Calculated properties

Formula & Space group & Case & Method & Remark & Ionization energy [eV] & expt. \\
\hline
As1 Cd1 Cs1(100) surface & P4/nmm & thickness t = 6.9 Å & HISS & - & 3.5 & - \\
RbBrF₆ (rubidium hexafluoridobromate(V)) & R3̄m & (112̄0) face, thickness t = 3.9 Å & r2SCAN & - & 8.4 & - \\
In1 Li2 Sb1 Se4(100) surface & I4̄m2 & thickness t = 5.6 Å & HSE06 & doubtful: this k-mesh is coarse for a metal & 5.2 & - \\
InAlCl6 & - & sheet & HSE06 & - & 8.9 & - \\
Sc2S3 & R-3c & (10-10) surface, 7.4 Å film & PBEsol & - & 6.3 & - \\
As3 Ga1 In2(110) surface & C222₁ & thickness t = 17.0 Å & HSEsol & - & 5.1 & - \\
Ag1 Cl3 Mg1(112̄0) surface & R3̄ & thickness t = 13.0 Å & r2SCAN+D3(BJ) & - & 7.2 & - \\
Se3 Sn2 Sr1 & - & thin film exposing the (010) face, ≈11-Å-thick layer, indices in the ordered crystal's lattice basis & PBEsol & - & 4.4 & - \\
Cu1 Te3 Ti1 Tl1(010) surface & P2₁/m & thickness t = 3.9 Å & r2SCAN+SOC & - & 5.5 & - \\
P2 Pd1 S6 & C2 & ultrathin sheet, 1 monolayer & HSE06+D3 & - & 6.8 & - \\
Br2 Li5 N1(010) surface & Immm & thickness t = 12.0 Å & HSE06 & - & 3.7 & - \\
Br2 Li4 O1(100) surface & I4/mmm & thickness t = 5.8 Å & rMS-RPBEl & - & 5.5 & - \\
Br5 Cs2 Mo1 O1(100) surface & I4mm & thickness t = 7.5 Å & HISS & - & 7.5 & - \\
Sn1 Te4 Y4(010) surface & C2/m & thickness t = 4.3 Å & SCAN+rVV10 & - & 4.6 & - \\
anatase hafnium(IV) oxide(110) surface & - & thickness t = 5.6 Å & HSE06@PBE & - & 7.9 & - \\
HgBiAs & P3m1 & (11-20) surface, 4.1 Å film & HISS+SOC & doubtful: this k-mesh is coarse for a metal & 4.8 & - \\
SrTiO₃ (strontium titanium trioxide) & P2₁/m & (010) face, thickness t = 7.7 Å & TM & - & 5.2 & SrTiO3 (cubic perovskite, Pm-3m): ionisation energy = 7.5 eV ((001) face, photoelectron spectroscopy) \\
Ba1 Be1 H1 P1(112̄0) surface & P3m1 & thickness t = 17.9 Å & PBEsol & - & 3.8 & - \\
IrAlF6 & R-3 & (10-10) surface, 4.3 Å film & PBEsol & - & 7.2 & - \\
ordered Mg₀.₇₅Zn₀.₂₅O(100) surface & P4/nmm & thickness t = 4.5 Å & PBEsol & - & 4.1 & - \\
Cl1 O3 Tl1(112̄0) surface & R3m & thickness t = 11.9 Å & LDA & - & 6.9 & - \\
Mo1 N2 Zn1(112̄0) surface & P6₃/mmc & thickness t = 4.3 Å & r2SCAN & - & 4.4 & - \\
CsBH₄ (cesium tetrahydridoborate) & F4̄3m & (110) face, thickness t = 12.8 Å & r2SCAN+rVV10 & - & 6.5 & - \\
F8 Si1 Sr2(001) surface & C2/m & thickness t = 8.7 Å & sX-LDA & - & 8.5 & - \\